First-principles data

According to PBEsol, Be6TeO5 (P31m) (remark: doubtful: the cell and its end members may not have kept one structure) has an energy of mixing from BeO and BeTe in the P63mc structure of 387.8 meV/atom. At the HSE06 level, Ba2Mg2SiGe (Pmc2_1) shows a volume of 28.1 Å³ per atom. According to PBEsol, Ca5Sb2OTe (P4/mmm) (remark: without LO-TO splitting) has a highest zone-center phonon frequency of 364 cm⁻¹. At the r2SCAN level, α-cristobalite GeO2 (P41212) (+0.75% uniaxial strain along [100]) shows a volume of 14.8 Å³ per atom. Measurements on unstrained GeO2 (P42/mnm) find a volume of 9.26 Å³/atom (diffraction). At the r2SCAN+D3(BJ) level, sulfuric anhydride (SO3) (P2_1/c) (+2.25% isotropic strain within the (001) plane) shows a lattice constant a of 6.236 Å, a lattice constant b of 4.137 Å, a lattice constant c of 8.930 Å, a density of 2.479 g/cm³, a mean distance to the nearest neighbour of 1.464 Å and a shortest distance from O to its first shell of neighbours of 1.408 Å. In experiments on SO3 (P21/c), a = 6.2, b = 4.06, c = 9.31 Å (X-ray diffraction, on the paper's own axes). In experiments on unstrained SO3 (asbestos-like form, P21/c), the density is 2.42 g/cm³. At the HISS+SOC level, MgZrCuAg (F-43m) (lattice fixed to that of MgZrAuAg) shows a density of states within about 0.2 eV of the Fermi level of 0.406 states/eV per atom and a mean Fermi velocity of 5.530 10⁵ m/s. According to r2SCAN, CsRbSn2O3 (R-3m) (-2.4% isotropic strain within the (10-10) plane) has a volume of 24.1 Å³ per atom. At the N12-SX level, Ba3MgSe4 (Pm-3m) shows a theoretical band gap of 1.01 eV. According to TASK, CsLaTeSe (R3m) has a mean electron effective mass of 0.91 electron masses. According to PBEsol, In2Al3P4Sb (R3m) (-1% isotropic strain within the (11-20) plane) has an energy relative to the unstrained cell of 2.100 meV/atom and a mean in-plane stress, positive in tension of -1.408 GPa. According to PBEsol, Cd2HgSe2Te (Cm) has a bulk modulus of 47 GPa. According to r2SCAN, GaGeSb (P-3m1) has a density of states within about 0.2 eV of the Fermi level of 0.053 states/eV per atom.